Computed values

[r²SCAN+rVV10] Bi2RuO7 (P-1): volume = 13.4 Å³ per atom
[AMSET (on r²SCAN's bands)] MgInAlSiAs4 (I-4), light: lamp, lifetime: 1, gap: HSE06, bands: semilocal: mobility of electrons in the cell = 692.6 cm²/(V s), mobility of holes in the cell = 126.5 cm²/(V s)
[DFT-HSE06] Y3Si6N11 (P4bm): theoretical band gap = 4.31 eV
[DFT-r2SCAN] Co3Ni4Pt (P4/mmm): net magnetic moment = 1.18 μB per atom
[DFT-r2SCAN] Bi2TeO6 (Cmce): volume = 13.4 Å³ per atom
[DFT-PBEsol] NbMnP (Pnma) (remark: the magnetic order is undecided): largest atomic moment = 0.90 μB, magnetisation = 0.28 T, size of the spin polarisation at Fermi level = 59 %, lead of parallel spins over the best other order = 3 meV per magnetic atom [expt.: ordered moment = 1.2 μB (orthorhombic Pnma, for Mn, earlier magnetic structure determination)]
[DFT-HSE06] Ca2Sb2O7 (Imma): theoretical least direct gap = 4.08 eV
[DFT-r2SCAN] Zn2MoO5 (P21/c): theoretical least direct gap = 2.69 eV
[r²SCAN+rVV10] ScMoSbO6 (P21): volume = 11.3 Å³ per atom
[r²SCAN+rVV10] Cu2CSe3 (C2): volume = 19.1 Å³ per atom
[r²SCAN+U+rVV10] TiCF7 (P2): volume = 13.4 Å³ per atom
[DFT-r2SCAN] K2Ba2Fe3Ru5As4P4 (P1): formation energy = -0.71 eV per atom
[r²SCAN+rVV10] Pd5As3 (Amm2): density = 9.31 g/cm³, energy above competing phases = 48 meV/atom, cohesive energy = 4.26 eV/atom, states at Fermi level = 0.47 per eV per atom
[DFT-r2SCAN] Zr2ZnN (Cmcm), (1 5 0) surface plane: surface energy = 1.62 J/m²
[r²SCAN+rVV10] Cu4(SO4)Se (P-1): net magnetic moment = 0.00 μB per atom
[r²SCAN+rVV10] SnWSe5 (P1): volume = 26.6 Å³ per atom
[DFT-HSE06] CuFeTeO5F (Pna21): mean altermagnetic splitting in HSE06 = 0.019 eV
[r²SCAN+rVV10] Mg3O2(SeO3) (P-1): density = 4.07 g/cm³, energy above competing phases = 90 meV/atom, cohesive energy = 4.76 eV/atom
[DFT-r2SCAN] Hf3Zn11 (Immm), (012) surface: surface energy = 1.54 J/m²
[r²SCAN+rVV10] ZrVSbO7 (Cc): formation energy = -2.49 eV per atom
[DFT-r2SCAN] Cr3FeNiSiC (F-43m), (100) surface: work function = 3.84 eV
[DFT-r2SCAN] Ca2Os2O7 (Fd-3m): largest atomic moment = 1.09 μB, magnetisation = 0.00 T, lead of parallel spins over the best other order = -222 meV per magnetic atom
[DFT-r2SCAN] Hf3PtC2 (C2/m): volume = 14.7 Å³ per atom
[DFT-r2SCAN] Na5LiB6O12 (P1), (201) surface: surface energy = 0.63 J/m²
[DFT-r2SCAN] LiZr8CoPd8Pb8 (F-43m) (remark: the magnetic order is undecided): largest atomic moment = 1.84 μB, magnetisation = 0.04 T, size of the spin polarisation at Fermi level = 7 %, lead of parallel spins over the best other order = -0.3 meV per magnetic atom
[DFT-r2SCAN] Ge2C (C2/m): volume = 19.7 Å³ per atom
[DFT-r2SCAN] Ga8Si (P2221): net magnetic moment = 0.00 μB per atom
[DFT-r2SCAN] BaTi4Cu2 (Cmmm): density = 4.89 g/cm³, energy above competing phases = 20 meV/atom, cohesive energy = 4.16 eV/atom, states at Fermi level = 0.51 per eV per atom
[r²SCAN+rVV10] Ag2Bi2O3 (P2): theoretical band gap = 0.00 eV
[DFT-r2SCAN] MnCuAs (P4/nmm): density = 6.50 g/cm³, cohesive energy = 3.54 eV/atom
[r²SCAN+U] rhombohedral FeF3 (R-3c): theoretical least direct gap = 4.15 eV
[DFT-r2SCAN] BaCoRuO5 (P42/mmc): net magnetic moment = 0.00 μB per atom